DFT results

At the PET-OMat-S (machine-learned potential) level, Pb4C3Ge (No. 38) (-1% uniaxial strain along [001]) shows a volume of 23 Å³ per atom.
At the GGA-PBEsol level, In2GaAlP4 (indium gallium aluminum phosphide) (No. 160) shows a volume of 23 Å³ per atom.
According to DFT-LDA, Cd3ZnSeTe3 (R3m) (at 0.5 GPa) has a volume of 30 Å³ per atom.
As measured, HfN (Fm-3m) at ambient pressure has a volume of 11.53 Å³/atom (diffraction). At the GGA-PBE level, B1 hafnium(III) nitride (at 6 GPa) shows a volume of 12 Å³ per atom.
According to MACE-MPA-0+D3(BJ) (machine-learned potential), MgSn5O6 (magnesium tin oxide) (No. 6) has a volume of 18 Å³ per atom.
According to PET-OMAD-S+D3(BJ) (machine-learned potential), K3P (tripotassium phosphide) (No. 194) has a volume of 32 Å³ per atom.
According to DFT-LDA, MoPtSe4 (P-6m2) has a volume of 20 Å³ per atom.
In experiments on GeS (Pnma), the volume is 20.54 Å³/atom (diffraction). According to GGA-PBEsol, rock salt germanium(II) sulfide has a volume of 19 Å³ per atom.
According to PET-OMat-S (machine-learned potential), InGaP2 (P3m1) (+2% uniaxial strain along [11-20]) has a volume of 24 Å³ per atom.
According to GGA-PBEsol, BaGaBO3Cl2 (No. 176) has a volume of 16 Å³ per atom.
According to SevenNet-0 (machine-learned potential), BeAl intermetallic (No. 187) (at 16 GPa) has a volume of 11 Å³ per atom.
According to SevenNet-l3i5 (machine-learned potential), NaInZnO2 (sodium indium zinc oxide) (No. 107) (at 7.5 GPa) has a volume of 14 Å³ per atom.